Sc3TiPd4 (I4/mmm), -1% biaxial strain in the (001) plane by DFT (PBEsol) → average volume per atom 17 Å3/atom
Pd3Ag2Sn (Cmmm) by PET-OMat-S (machine-learned potential) → shear modulus (VRH average) 41.01 GPa, aggregate Young's modulus Y (VRH) 110.5 GPa, Poisson's ratio (Hill) 0.348, isotropic aggregate V_P 4.057 km/s, transverse sound velocity v_t of the polycrystalline aggregate 1.961 km/s, Debye characteristic temperature from elastic data 255.4 K
MoIr3 (Cmcm) by r2SCAN meta-GGA → calculated band-gap energy 0.0 eV
Heusler TiCo2Sn (Fm-3m) by DFT (PBEsol) → magnetic moment 0.5 Bohr magnetons per atom [measured: saturation moment per atom = 0.49 μB]
PdNi3Au3In3 (P3m1), -2.4% biaxial (0001) strain at constant perpendicular cell length by r2SCAN+rVV10 → DOS within ~0.2 eV of E_F 0.467 states/eV per atom
SrCuSeF (P4/nmm), lattice fixed to that of SrCuSF by HSEsol → effective mass of electrons 0.30 m0
KRhSe2 (R-3m) by PBEsol+DMFT → calculated band-gap energy 1.2 eV
YBrClI (P-1), uniaxially strained by +0.5% along [010] by MACE-MPA-0+D3(BJ) (machine-learned potential) → average volume per atom 31 Å3/atom
Mn3Fe3PtPd (P4mm), lattice fixed to that of Mn3Fe3PtNi by DFT (PBEsol) → magnetic moment 0.7 Bohr magnetons per atom
Eu2CN2Cl2 (C2/m) by HSE06 hybrid DFT → maximum site-projected spin moment 6.720 μB
GaBSi4P2 (I-4) by DFT (PBEsol) → average volume per atom 17 Å3/atom
TaNiB (Cmcm), at 8 GPa by DFT (PBEsol) → DOS within ~0.2 eV of E_F 0.338 states/eV per atom
MgHfPtZn (P4/nmm) by PET-OMat-S (machine-learned potential) → energy difference ΔE with respect to the F-43m ordered configuration 42.51 meV/atom
Cd2Ge2PAs3 (C2) by SevenNet-l3i5 (machine-learned potential) → softest optical mode frequency at q = 0 (negative if unstable) 41.33 cm-1
CaPt2Au4 (I4/mmm), uniaxially strained by +1.2% along [110] by r2SCAN meta-GGA → average volume per atom 19 Å3/atom
CSe (Pnma), at 1 GPa by rev-vdW-DF2 → average volume per atom 22 Å3/atom
NbRh2Zn (I4/mmm) by DFT-LDA (remark: doubtful: it includes the strain energy of another functional's geometry) → heat of formation -0.5 eV per atom
CuF2 (P42/mnm) by DFT (PBEsol) (remark: doubtful) → mean distance to the closest neighbouring atom 1.948 Å
Ba4Zr3TiO12 (P4/mmm), at 2 GPa by r2SCAN+rVV10 (remark: doubtful) → harmonic average of the effective mass of holes over crystal directions 1.452 m0
silver aluminium sulfide (P3m1) by DFT-LDA → calculated band-gap energy 1.6 eV [measured: AgAlS2 (chalcopyrite, I-42d): band gap = 3.13 eV]
CrZn12 (Im-3) by r2SCAN meta-GGA (remark: not the ground state) → lattice parameter a 7.302 Å, D_calc 7.137 g/cm³, mean distance to the closest neighbouring atom 2.650 Å
Ta2MnPd9 (P4/mmm) by r2SCAN+rVV10 → DOS within ~0.4 eV of E_F 0.476 states/eV per atom, electron spin polarization in an energy window around E_F 5.91 %, maximum site-projected spin moment 4.422 μB
SrMnWO6 (P312) by DFT (PBEsol) → elastic modulus C44 40.59 GPa, maximum site-projected spin moment 2.704 μB, Poisson's ratio (Hill) 0.310, isotropic aggregate V_P 5.356 km/s, transverse sound velocity v_t of the polycrystalline aggregate 2.813 km/s, Debye characteristic temperature from elastic data 396.2 K
tetragonal molybdenum monoboride by PET-OMat-S (machine-learned potential) → bulk modulus K 295 GPa [measured: bulk modulus = 311 GPa (powder, angle-dispersive X-ray diffraction in a diamond anvil cell)]
tantalum oxytriiodide (C2/m) by r2SCAN+D3(BJ) (remark: doubtful) → harmonic average of the effective mass of holes over crystal directions 0.859 m0
WPtNi2Al4 (R3m), uniaxially strained by +2.25% along [11-20] by HSE06 hybrid DFT → average volume per atom 13 Å3/atom
Ba3Pb4 (Immm) by DFT (PBEsol) → DOS within ~0.2 eV of E_F 0.645 states/eV per atom
t-hafnia, uniaxially strained by -0.8% along [110] by HSE06 hybrid DFT → calculated band-gap energy 6.4 eV [measured: unstrained HfO2 (phase not stated): band gap = 5.5 eV]
α-cristobalite GeO2 (P41212), +1.2% shear strain between [100] and [001] by DD-PBE0 → calculated minimum direct band gap 7.500 eV [measured: unstrained GeO2 (rutile, P42/mnm): band gap = 4.6 eV (single crystal, spectroscopic ellipsometry)]
Cr2Cu4Al5In3 (C2) by DFT (PBEsol) → heat of formation 0.1 eV per atom
iron(II) telluride (P63/mmc) by DFT-LDA → DOS within ~0.2 eV of E_F 0.829 states/eV per atom, average electron speed at the Fermi level 3.347 10⁵ m/s, electron spin polarization in an energy window around E_F -9.87 %, maximum site-projected spin moment 1.109 μB [measured: FeTe (P4/nmm): ordered moment = 2 μB (for Fe)]
HfTi2Zn2Al2 (C2/m) by HSE12s → calculated band-gap energy 0.0 eV